Computed values

Compound, Symmetry, System, Functional, Remark, Result, measured
CuAlSSe, Pc, P1 atomic arrangement with 50% mixed pairs, AM05, -, theoretical band gap 1.40 eV, -
SnZnSi2O6, R3, -, TM, -, electron effective mass 0.94 m_e, -
Hf4Zr2InBi2, Amm2, -, HISS, -, theoretical band gap 0.00 eV, -
vacancy-ordered double perovskite Rb2PtCl6, Fm-3m, -, r²SCAN+D3(BJ)-ATM, without LO-TO splitting, highest zone-center phonon 342 cm-1, -
Sc3AsS3, Cm, -, sX-LDA, -, onset of strong absorption (10 per μm) 2.665 eV; reflectance at 589 nm 20.98 %; refractive index at 589 nm 2.691; extinction coefficient at 589 nm 0.000; refractive index at 193 nm 1.334; extinction coefficient at 193 nm 1.384, -
HfZr6In, Amm2, "+1.6% strain along the [001] axis, no transverse cell relaxation", r2SCAN, -, mean distance to the nearest neighbour 3.158 Å; shortest distance from Zr to its first shell of neighbours 3.141 Å; longest distance from Zr to its first shell of neighbours 3.389 Å, -
La2GaTe, P4/mmm, -, PBEsol, -, lowest optical phonon at the zone centre (negative if imaginary) 56.53 cm⁻¹, -
Nb7Cu, I4/mmm, +5.4% shear deformation between [001] and [100], HSE06, -, density of states within about 0.2 eV of the Fermi level 0.811 states/eV per atom, -
B3AlAs4, Amm2, -, PET-OMat-S (machine-learned potential), without LO-TO splitting, highest zone-center phonon 658 cm-1, -
ordered TiS1.5Te0.5, P3m1, 2 GPa, r²SCAN+D3(BJ), -, volume 20.0 Å³/atom, -
cubic hafnium(IV) nitride, I-43d, -, rMS-RPBEl, -, volume 10.7 Å³/atom, volume 10.75 Å³/atom (diffraction)
Zn2HgS2Te, Cm, -, PET-MAD-S 1.6 (machine-learned potential), -, formation energy -0.62 eV/atom, -
AgScSe2, P3m1, -, LDA, -, electron effective mass 0.84 m_e, -
Sb2SeS2, -, 2D sheet, HSE06@PBE, -, ionization potential 5.58 eV, -
MnTeS2, R-3m, ε_biax = -2% in the (0001) plane, PBEsol, -, "energy relative to the unstrained cell 8.036 meV/atom; mean in-plane stress, positive in tension -3.415 GPa", -
CsKCuBrCl6, I-4m2, -, MACE-MPA-0 (machine-learned potential), -, volume 32.1 Å³/atom, -